DFT results

At the DFT (r2SCAN) level, trigonal BaSi2 (P-3m1, trigonal) shows a resistivity at 300 K of 32.5 μΩ cm.
According to DFT (r2SCAN), Zr2B (R3m, rhombohedral) has a resistivity at 300 K of 66.9 μΩ cm.
At the DFT (PBEsol) level, Mg3Pd4In2 (P-3m1, trigonal) shows a resistivity at 300 K of 10.6 μΩ cm.
At the DFT (PBEsol) level, Zr3Cu4Si2 (P-62m, hexagonal) (constrained to the Zr3Cu4Ge2 lattice) (remark: doubtful) shows a resistivity at 300 K of 87.3 μΩ cm.
At the DFT (r2SCAN) level, CaYGe2 (Amm2, orthorhombic) (constrained to the CaYSi2 lattice) shows a resistivity at 300 K of 41.0 μΩ cm.
According to DFT (r2SCAN), PdTe2 (Pnnm, orthorhombic) has a resistivity at 300 K of 42.8 μΩ cm. Experimentally, PdTe2 (CdI2 type, P-3m1) has a resistivity of 60 μΩ cm (ceramic, 300 K, electrical resistivity).
At the DFT (PBEsol) level, MgRhSi (P-62m, hexagonal) (remark: doubtful) shows a resistivity at 300 K of 61.2 μΩ cm.
At the DFT (PBEsol) level, ScTi2B6 (P6/mmm, hexagonal) (constrained to the ScV2B6 lattice) shows a resistivity at 300 K of 4.8 μΩ cm.
At the DFT (r2SCAN) level, HfV3C2N2 (P3m1) (remark: doubtful) shows a resistivity at 300 K of 81.0 μΩ cm.
At the DFT (PBEsol) level, Mg2La3In (Cmmm, orthorhombic) shows a resistivity at 300 K of 106.1 μΩ cm.
At the DFT (PBEsol) level, BaCuSi (P63/mmc) shows a resistivity at 300 K of 30.2 μΩ cm.
At the DFT (r2SCAN) level, Sr2CdSi (Amm2) (remark: doubtful) shows a resistivity at 300 K of 98.8 μΩ cm.